First-principles data

crystal & symmetry & case & functional & volume per atom [A^3/atom] & expt. \\
\hline
Fr2AgBiBr2Cl4 & I4/mmm, No. 139 & - & r2SCAN meta-GGA & 34 & - \\
fergusonite LaNbO4 & C2/c & -1.6% uniaxial strain along [001] & r2SCAN meta-GGA & 14 & unstrained LaNbO4 (C2/c): volume = 13.85 Å³/atom (diffraction) \\
CrIrTe & Cmcm & - & DFT-LDA & 19 & - \\
Mn2CoSn & F-43m, No. 216 & uniaxial [111] strain of +2.4% & HSE03 & 16 & - \\
Mg2Cd2Zn2SO5 & C2, No. 5 & - & r2SCAN meta-GGA & 15 & - \\
delafossite AgAlO2 & R-3m, No. 166 & +0.8% (10-10) biaxial strain & r2SCAN+D4 & 11 & unstrained AgAlO2 (P63/mmc): volume = 11.09 Å³/atom (diffraction) \\
Ti4WNi3 & P4/mmm, No. 123 & - & vdW-DF3-opt2 & 14 & - \\
Al2Sn2Se3S & Fmm2, No. 42 & uniaxial [010] strain of -4.5% & HSE06 hybrid DFT & 25 & - \\